Computed values

InNaS2 in R3m, with the lattice vectors of NaScS2
functional: WC
theoretical E_g^dir: 1.990 eV

K2MgZnF6 in Fm-3m
functional: DFT (PBEsol)
polycrystalline transverse sound velocity: 3.359 km/s
Debye temperature (elastic): 473.9 K

Ta2TiN in P4/nmm
functional: PET-OMAD-S (machine-learned potential)
frequency of the lowest Γ-point optical mode (negative values denote imaginary frequencies): 69.86 cm⁻¹

Pb3TeO4I2 in Amm2
functional: r2SCAN meta-GGA
theoretical band gap E_g: 2.16 eV

M'-gadolinium tantalate
functional: HSE06 hybrid DFT
remark: without LO-TO splitting
highest phonon wavenumber at q = 0 (without LO–TO splitting): 820 cm⁻¹

CdCaGe in P4/nmm, with the lattice vectors of CaMgGe
functional: PET-MAD-S 1.6 (machine-learned potential)
remark: without LO-TO splitting
highest phonon wavenumber at q = 0 (without LO–TO splitting): 194 cm⁻¹

stannite Cu2ZnSiTe4 in I-42m, -0.75% uniaxial strain along [110]
functional: r2SCAN meta-GGA
atomic volume: 26.5 A^3/atom

ordered Ba0.5Sr0.5PbO2 in P4/mmm
functional: DFT-LDA
Voigt–Reuss–Hill shear modulus: 50.58 GPa
E_Hill: 130.6 GPa
Poisson's ratio (Hill): 0.291
polycrystalline longitudinal elastic wave velocity v_l: 4.544 km/s
polycrystalline transverse sound velocity: 2.467 km/s
Debye temperature (elastic): 315.2 K

Pd5FeCo2 in I4/mmm
functional: PBEsol+SOC
theoretical band gap E_g: 0.00 eV

BiAu3Na2KSb in R3m
functional: DFT (PBEsol)
formation energy per atom: -0.34 eV per atom

scheelite strontium tungstate in I4_1/a
functional: PET-OMAD-S (machine-learned potential)
elastic modulus C44: 29.90 GPa
Poisson's ratio (Hill): 0.310
polycrystalline longitudinal elastic wave velocity v_l: 4.130 km/s
polycrystalline transverse sound velocity: 2.166 km/s
Debye temperature (elastic): 296.3 K

Ni3CoF4Br4 in Cm
functional: rVV10
remark: not the ground state; doubtful
CBM effective mass: 3.23 m₀

zircon-type hafnium silicate, ε_biax = -3% in the (001) plane
functional: r2SCAN meta-GGA
frequency of the lowest Γ-point optical mode (negative values denote imaginary frequencies): 100.0 cm⁻¹
κ_l,avg (300 K): 20.19 W/(m·K)
lattice contribution to the thermal conductivity normal to the c axis at 300 K: 20.32 W/(m·K)
c-axis lattice thermal conductivity at 300 K: 19.93 W/(m·K)
average κ_L at 300 K (isotopically pure): 20.32 W/(m·K)
lab value: unstrained HfSiO4 (I41/amd): thermal conductivity = 13.3 W/(m K) (polycrystal, 97.6% dense, 303 K, laser flash and hot disk), thermal conductivity = 11 W/(m K) (polycrystal, 295 K)

Sr3BaAsGe3 in Pmm2
functional: MS-PBEl
density of electronic states g(E) within roughly 0.2 eV on either side of the Fermi level: 0.511 states/eV per atom

ZnCaSe2 in R-3m
functional: r2SCAN+D3(BJ)
formation energy per atom: -1.39 eV per atom

ordered AlAs0.5Sb0.5 in Pmn2_1, at 6 GPa
functional: DFT-LDA
theoretical band gap E_g: 0.64 eV

Ni4CuAgAl6 in C2/m
functional: DFT (PBEsol)
atomic volume: 12.6 A^3/atom

CrB-type vanadium monoboride in Cmcm
functional: r2SCAN meta-GGA
atomic volume: 9.0 A^3/atom
lab value: volume = 9.43 Å³/atom (diffraction)

AuPtSr4 in P4/mmm
functional: DFT (PBEsol)
bulk modulus B_0: 32 GPa

IrMoTi2 in Fm-3m
functional: HSE06 hybrid DFT
theoretical band gap E_g: 0.00 eV

ordered ZnSe0.5S0.5 in P-4m2
functional: B1WC
theoretical band gap E_g: 2.58 eV

Cs2AsOF5 in I4mm
functional: DFT (PBEsol)
remark: without LO-TO splitting
highest phonon wavenumber at q = 0 (without LO–TO splitting): 843 cm⁻¹

Sb2Te5 in Fdd2
functional: DFT (PBEsol)
orientationally averaged effective hole mass (harmonic average): 0.503 m₀

Li4Ta3NbO12 in Im-3m
functional: r2SCAN meta-GGA
atomic volume: 12.1 A^3/atom

MgWO4 in Cmcm
functional: r2SCAN meta-GGA
remark: doubtful
formation energy per atom: -2.60 eV per atom
lab value: MgWO4 (P2/c): formation enthalpy = -1517 kJ/mol (298 K, Kubaschewski's thermochemical tables)

BiSbIn2O6 in Pmn2_1
functional: r2SCAN meta-GGA
frequency of the lowest Γ-point optical mode (negative values denote imaginary frequencies): 75.40 cm⁻¹
orientationally averaged electronic relative permittivity ε_r,∞: 5.537
static refractive index n(0) averaged over directions: 2.353

wurtzite magnesium telluride, ε_biax = +0.75% in the (0001) plane
functional: PET-OMAD-S+D3(BJ) (machine-learned potential)
frequency of the lowest Γ-point optical mode (negative values denote imaginary frequencies): 27.31 cm⁻¹
κ_l,avg (300 K): 6.732 W/(m·K)
lattice contribution to the thermal conductivity normal to the c axis at 300 K: 6.522 W/(m·K)
c-axis lattice thermal conductivity at 300 K: 7.153 W/(m·K)
average κ_L at 300 K (isotopically pure): 6.940 W/(m·K)

Ni3IrHf2 in R-3m
functional: HISS
density of electronic states g(E) within roughly 0.2 eV on either side of the Fermi level: 0.510 states/eV per atom

PtIrCaSi2 in I-4m2
functional: HSE06 hybrid DFT
theoretical band gap E_g: 0.00 eV

InAl3N4 in Pm, on the lattice of GaAl3N4
functional: r2SCANh
theoretical band gap E_g: 3.78 eV

ZnBeGe2As4 in I-4, +2.25% [100]/[001] shear strain
functional: HSE06 hybrid DFT
average nearest-neighbor distance: 2.333 angstrom
minimum first-shell distance around As: 2.263 angstrom
d_max from As to its first coordination shell: 2.459 angstrom

NbB4 in Immm
functional: HSE06 hybrid DFT
remark: without LO-TO splitting
highest phonon wavenumber at q = 0 (without LO–TO splitting): 834 cm⁻¹